Within DFT-HSE06, SrAgBi (No. 109) is found to have an atomic volume of 31.8 Å³ per atom. Measurements on SrAgBi (P63/mmc) find a volume of 29.10 Å³/atom (diffraction).
SrZnSb (No. 194) was studied in PET-OMAD-S (machine-learned potential), where its atomic volume equals 27.0 Å³ per atom.